Task: estimate the PET-OMat-S (machine-learned potential) result for ordered Zr0.5Ti0.5S2 (P-4m2, No. 115) (at 12 gigapascals).
Answer: V/N 17.7 Å³/atom

Q: What does PBEsol give for Al3As2Sb (Imm2, No. 44) (uniaxial [100] strain of +1.6%)?
A: The V/N is 25.1 Å³/atom.

Q: What does LDA give for OsSbSe (P21/c, No. 14)?
A: The V/N is 19.6 Å³/atom.

Task: estimate the rev-vdW-DF2 result for 2H-WTe2.
Answer: V/N 25.5 Å³/atom

Q: What does PBEsol give for ordered Sn0.1Si0.4Ge0.5 (I-4m2, No. 119) (uniaxial [110] strain of -0.5%)?
A: The V/N is 22.5 Å³/atom.

Task: estimate the WC result for AuNiB (Pmn21, No. 31).
Answer: V/N 11.8 Å³/atom

Task: estimate the PBE result for ordered CdS0.5Se0.5 (P-4m2, No. 115).
Answer: V/N 27.9 Å³/atom

Task: estimate the PET-MAD-S 1.6 (machine-learned potential) result for Ba2TiSnO6 (P4mm, No. 99).
Answer: V/N 13.6 Å³/atom

Task: estimate the PET-OMat-S+D3(BJ) (machine-learned potential) result for rhombohedral Bi2Se3 (R-3m) (+2% biaxial strain in the (0001) plane).
Answer: V/N 28.9 Å³/atom
Measurements on unstrained Bi2Se3 (R-3m) find a volume of 28.38 Å³/atom (diffraction).

Q: What does PBEsol give for L11 CoPt (FM ordering)?
A: The V/N is 13.1 Å³/atom.
Experiment gives CoPt (P4/mmm) a volume of 13.34 Å³/atom (diffraction).

Q: What does PET-OMAD-S (machine-learned potential) give for Al2Ga2NAs3 (Pm, No. 6)?
A: The V/N is 19.3 Å³/atom.

Task: estimate the PET-MAD-S 1.6 (machine-learned potential) result for ordered Sn0.5Ge0.5O2 (I41md, No. 109) (+3% equibiaxial strain in (001)).
Answer: V/N 11.2 Å³/atom

Task: estimate the PBE result for CrCTe (Pmn21, No. 31) (-1% equibiaxial strain in (010)).
Answer: V/N 15.3 Å³/atom

Q: What does PET-OMat-S+D3(BJ) (machine-learned potential) give for KMgP (P4/nmm) (-4.5% biaxial strain in the (110) plane)?
A: The V/N is 22.3 Å³/atom.

Task: estimate the PBEsol result for PtCuAl2 (P-3m1, No. 164).
Answer: V/N 15.9 Å³/atom

Q: What does Stillinger-Weber (force field) give for CdHgZnTe3 (P3m1, No. 156) (uniaxial [11-20] strain of +0.8%)?
A: The V/N is 32.0 Å³/atom.

Task: estimate the PBE result for CrTaC2 (P4/mmm, No. 123).
Answer: V/N 10.3 Å³/atom

Task: estimate the r²SCAN result for rutile VO2 (P42/mnm) (at 2.5 GPa).
Answer: V/N 9.6 Å³/atom
As measured, VO2 (P42/mnm) at ambient pressure has a volume of 9.77 Å³/atom (diffraction).

Task: estimate the PET-OMat-S (machine-learned potential) result for Ir2NiCuAl4 (Cmmm, No. 65).
Answer: V/N 13.2 Å³/atom

Task: estimate the r²SCAN result for Sc4AlInN6 (C2/m, No. 12).
Answer: V/N 11.1 Å³/atom

Q: What does PET-OMAD-S (machine-learned potential) give for PVO4 (I41/a)?
A: The V/N is 8.7 Å³/atom.
Experiment gives PVO4 (Cmcm) a volume of 10.65 Å³/atom (diffraction).

Task: estimate the r²SCAN result for ordered AlP0.5As0.5 (R3m, No. 160) (+1.5% equibiaxial strain in (0001)).
Answer: V/N 22.2 Å³/atom

Q: What does PET-MAD-S 1.6 (machine-learned potential) give for TiCrAlC (P-3m1, No. 164) (+1% equibiaxial strain in (0001))?
A: The V/N is 12.5 Å³/atom.

Q: What does PET-MAD-S 1.6 (machine-learned potential) give for ordered Zr0.5Ti0.5O2 (P-4m2, No. 115)?
A: The V/N is 10.6 Å³/atom.